We ran DFT-r2SCAN on PuIr3B2 in No. 191 and found that its total magnetic moment per atom is 0.88 μB/atom.
We ran DFT-r2SCAN on Nb3CrC2N2 in P3m1 (spins alternating (10-10) planes) and found that its total magnetic moment per atom is 0.00 μB/atom.
We ran DFT-PBEsol on PtCo4Pd in No. 156 (on the lattice of FeCo4Pd) and found that its total magnetic moment per atom is 1.18 μB/atom.
We ran DFT-PBEsol on Mn3B4 in No. 71 (at 4 GPa) and found that its total magnetic moment per atom is 0.63 μB/atom.
We ran DFT-HSE06 on Mn2Ni4PtPd in No. 47 (remark: doubtful: it relaxed to a cell whose proportions differ from the given one's by over 8%) and found that its total magnetic moment per atom is 1.50 μB/atom.
When orthorhombic PVO4 in No. 63 (spins parallel) is calculated with PBEsol+U, the total magnetic moment per atom is 0.33 μB/atom.
When CaFeTeO6 in P312 (spins 120° spiral) is calculated with LDA+U, the total magnetic moment per atom is 0.00 μB/atom.
When MnGaGe in P4/nmm (spins alternating (001) planes) is calculated with DFT-PBEsol, the total magnetic moment per atom is 0.00 μB/atom. When MnGaGe (P4/nmm) is measured, the net moment is 0.553 μB/atom (at 4.2 K, from the saturation magnetisation).
When MnFe4Pt3 in Pmm2 is calculated with HSEsol (remark: not the ground state; doubtful: this method may have relaxed the cell to another structure than the given one), the total magnetic moment per atom is 2.30 μB/atom.
We ran WC on LaCoO3 in No. 74 (at 6 GPa) and found that its total magnetic moment per atom is 0.23 μB/atom. Experimentally, LaCoO3 (phase not stated) has a saturation moment per atom of 0.14 μB (epitaxial film under tensile strain).
When Zr4CrMn3 in No. 123 is calculated with DFT-PBEsol (remark: doubtful), the total magnetic moment per atom is 0.21 μB/atom.
We ran PBEsol+SOC on PuRu3C in No. 221 and found that its total magnetic moment per atom is 0.69 μB/atom.
We ran rVV10 on MnGeSe4 in C2/m (on the lattice of MnGeS4) and found that its total magnetic moment per atom is 0.41 μB/atom.
When TiFe6Ge4Si2 in No. 191 (-1.5% uniaxial strain along [1-100]) is calculated with DFT-HSE06, the total magnetic moment per atom is 0.00 μB/atom.
We ran PBEsol+D3(BJ) on Cu3TeO3F3 in No. 146 and found that its total magnetic moment per atom is 0.20 μB/atom.
We ran DFT-r2SCAN on CaCo5 in No. 191 and found that its total magnetic moment per atom is 1.45 μB/atom.
We ran optB88-vdW on FeIr4 in C2/m (-3% biaxial strain in the (001) plane) and found that its total magnetic moment per atom is 0.00 μB/atom.
When Sr2FeCrSe6 in No. 225 (at 8 GPa) is calculated with LAK, the total magnetic moment per atom is 0.73 μB/atom.
We ran DFT-PBEsol on Fe3Co2 in P-3m1 (-4.5% biaxial strain in the (0001) plane) and found that its total magnetic moment per atom is 2.24 μB/atom.
We ran HSE06+D3(BJ) on WV2S2Se4 in No. 156 (+3% shear strain between [11-20] and [1-100]) and found that its total magnetic moment per atom is 0.22 μB/atom.
When GdZnGa in No. 194 is calculated with DFT-PBEsol, the total magnetic moment per atom is 2.42 μB/atom.
When CrZr2NbN4 in No. 119 (spins alternating (110) planes) is calculated with DFT-PBEsol, the total magnetic moment per atom is 0.00 μB/atom.
We ran HISS on FeCo2Al3 in No. 123 and found that its total magnetic moment per atom is 0.06 μB/atom.
When Au7AgCoSn3 in No. 44 is calculated with DFT-PBEsol (remark: doubtful), the total magnetic moment per atom is 0.08 μB/atom.